Calculated properties

According to PBE, rhombohedral BiRuO3 (space group R3c) ((0001) biaxial strain, ε = +0.5%) has a lattice constant a of 5.824 Å, a lattice constant c of 12.65 Å, a density of 9.596 g/cm³, a mean distance to the nearest neighbour of 2.134 Å, a shortest distance from O to its first shell of neighbours of 2.070 Å and a longest distance from O to its first shell of neighbours of 2.084 Å.

At the r²SCAN level, orthorhombic Y2AlSi2 (space group Immm) (+3% uniaxial strain parallel to [010]) shows a lattice constant a of 4.045 Å, a lattice constant b of 5.869 Å, a lattice constant c of 8.694 Å, a density of 4.199 g/cm³, a mean distance to the nearest neighbour of 2.709 Å and a shortest distance from Al to its first shell of neighbours of 2.649 Å. In experiments on Y2AlSi2 (Immm), a = 4.05, b = 5.748, c = 8.663 Å (single crystal, single-crystal X-ray diffraction, on the paper's own axes).

According to r²SCAN, monoclinic HfO2 (space group P2_1/c) ((001) biaxial strain, ε = +2.4%) has a lattice constant a of 5.215 Å, a lattice constant b of 5.283 Å, a lattice constant c of 5.177 Å, a density of 9.967 g/cm³, a mean distance to the nearest neighbour of 2.100 Å and a shortest distance from Hf to its first shell of neighbours of 2.071 Å. In experiments on HfO2 (P21/c), a = 5.117, b = 5.175, c = 5.291 Å (on the paper's own axes). In experiments on unstrained HfO2 (monoclinic, baddeleyite type, P21/c), the density is 10.108 g/cm³ (298 K, X-ray density).

At the r²SCAN level, tetragonal ZrCuSi2 (space group P4/nmm) ((001) biaxial strain, ε = -2%) shows a lattice constant a of 3.614 Å, a lattice constant c of 9.284 Å, a density of 5.778 g/cm³, a mean distance to the nearest neighbour of 2.508 Å, a shortest distance from Cu to its first shell of neighbours of 2.377 Å and a longest distance from Cu to its first shell of neighbours of 2.555 Å.